Computed values

BaSr2RuSb2O6 (P3m1, trigonal); DFT-LDA; theoretical band gap 0.00 eV
Hf2TaGe2 (P4/mbm, tetragonal); DFT (PBEsol); lowest optical phonon at the zone centre (negative if imaginary) 85.84 cm⁻¹
UFe3B2 (P6/mmm), +4.5% biaxial strain in the (0001) plane; DFT (PBEsol); volume 10.9 Å³/atom; vs measured: unstrained UFe3B2 (P6/mmm): volume = 11.04 Å³/atom (diffraction)
In2AlP2As (Cm); LAK (remark: doubtful: it includes the strain energy of another functional's geometry); energy of formation -0.52 eV/atom
Mg2Ir2Ga3 (C2/m), -2.4% biaxial strain in the (001) plane; r2SCAN meta-GGA; longest distance from Mg to its first shell of neighbours 3.283 Å; strain normal to the (001) plane 2.632 %
Ca4SnSiO8 (Cmmm, orthorhombic); r2SCAN meta-GGA; energy of formation -2.91 eV/atom
CrGaBr2F (P4/mmm, tetragonal), opposite spins on successive (100) layers; HSE06 hybrid DFT; largest spin moment on one atom 3.648 μB
TiSiO4 (titanium orthosilicate) (F-43m, cubic); r2SCAN meta-GGA; volume 20.5 Å³/atom
B6P5As (Cm), +1.12% shear strain between [001] and [010]; r2SCAN meta-GGA; mean electron mass 0.30 m_e
InS (indium monosulfide) (P63/mmc, hexagonal), at 2 gigapascals; HSE06+D3; theoretical band gap 1.80 eV; vs measured: InS (orthorhombic, Pnnm) at ambient pressure: band gap = 1.9 eV
SrHgGeSe4 (Ama2), at 1 GPa; DFT (PBEsol); hole mass (harmonic mean over directions) 0.528 m_e
PtNi (R-3m, rhombohedral), magnetic ordering: ferromagnetic; DFT-LDA; volume 12.7 Å³/atom
simple cubic barium bismuthate, at 2 gigapascals; HSE12s; theoretical band gap 0.00 eV
Ti4PbSiN2 (P2/m); r2SCAN meta-GGA; bulk modulus 157 GPa
SrCo2O3 (Cmmm, orthorhombic); BEEF-vdW (remark: doubtful); largest spin moment on one atom 1.280 μB
Mg6MnAs2 (P3, trigonal); mBEEF; density of states within about 0.4 eV of the Fermi level 0.458 states/eV per atom; spin polarisation near the Fermi level -22.56 %; largest spin moment on one atom 4.018 μB
V5S8 (C2/m), +1% biaxial strain in the (100) plane; PBEsol+DMFT; theoretical band gap 0.00 eV
NaLiTa2O6 (R3, rhombohedral), R3 atomic arrangement with 50% mixed pairs; GW (G₀W₀@r2SCAN); theoretical band gap 4.25 eV
cubic indium(III) phosphide (F-43m, cubic); r2SCANh; theoretical band gap 1.59 eV; vs measured: band gap = 1.35 eV (sphalerite, at Γ)
ScNi6Zn (P-6m2); HISS; theoretical band gap 0.00 eV
RbKNaSb (P63mc, hexagonal); PET-MAD-S 1.6 (machine-learned potential); volume 39.9 Å³/atom
CF3I (Cmce, orthorhombic), at 1 gigapascals; DFT-LDA; hole mass (harmonic mean over directions) 1.472 m_e
HfZrPdS6 (P1, triclinic); SevenNet-l3i5+D3(BJ) (machine-learned potential); volume 20.2 Å³/atom
C16H22Br6F2As2Sn (P-1, triclinic); rVV10; lowest optical phonon at the zone centre (negative if imaginary) 27.00 cm⁻¹
EuNi2In2 (C2/m); HSE06 hybrid DFT; longitudinal speed of sound in a polycrystal 3.483 km/s; transverse speed of sound in a polycrystal 1.796 km/s; elastic Debye temperature 217.2 K
V2CoMg (F-43m, cubic); PET-OMat-S (machine-learned potential) (remark: without LO-TO splitting); top optical phonon 350 cm-1
Pt5Ni (P4/mmm, tetragonal), magnetic ordering: ferromagnetic; DFT-LDA; density of states within about 0.4 eV of the Fermi level 1.579 states/eV per atom; spin polarisation near the Fermi level -5.89 %; largest spin moment on one atom 0.332 μB
C2H12Ga2N2 (P21/c, monoclinic), under +0.75% shear between [001] and [010]; DD-r2SCANH; theoretical band gap 7.85 eV
CrPt5P (P4/mmm, tetragonal), opposite spins on successive (001) layers; DFT-LDA; theoretical band gap 0.00 eV
Re3Pt12Cu (P4/mmm, tetragonal); SevenNet-0 (machine-learned potential); bulk modulus 266 GPa
Al2SnSe (I-42d, tetragonal); SevenNet-0 (machine-learned potential); energy of formation -0.25 eV/atom
TaFeNi2 (P4/mmm, tetragonal); BEEF-vdW; theoretical band gap 0.00 eV